Simulation summary

When ScMg$_3$Si$_4$ [Pmm2] is calculated with r2SCAN, for the best-conducting or the mean polarisation (remark: above a zero of ε1 at 1.28 eV that is too damped to count), the first plasmon energy E$_p$ (best-conducting or mean polarisation) is 15.45 eV.
When the (100) surface of FeTe2 [Pa-3] is calculated with r2SCAN, the surface formation energy is 0.3 J m-2.
We ran r2SCAN on rutile vanadium(IV) oxide and found that its mean atomic volume is 10 Å³ per atom. In the lab, VO2 (P42/mnm) shows a volume of 9.77 Å³/atom (diffraction).
We ran r2SCAN on Fe8Co3Pt [I4/mmm] and found that its density is 9.46 g/cm³, its ΔE vs. competing phases is 25 meV/atom, its atomisation energy per atom is 4.93 eV per atom and its density of states at the Fermi level is 0.23 per eV per atom.
When BaAgTiNbO$_6$ [F$\bar{4}$3m] is calculated with HSE06, the computed bandgap energy is 2.8 eV.
When BaCa3Se4 [R-3m] (temperature: 300, bands: hse06, carriers: holes, doping: 19) is calculated with phonons at Γ and the response to a field (r2SCAN+rVV10), the static permittivity entered in the AMSET transport calculation is 11.4 and the effective polar phonon frequency in energy units is 29 meV.
We ran r2SCAN on the GaGe$_8$As (051) surface [Imm2] (remark: may be polar) and found that its surface formation energy is 1.1 J m-2.
We ran r2SCAN on W$_4$Fe$_5$B$_6$ [P4/mbm] and found that its shear modulus of elasticity is 178 GPa and its tensile modulus is 440 GPa.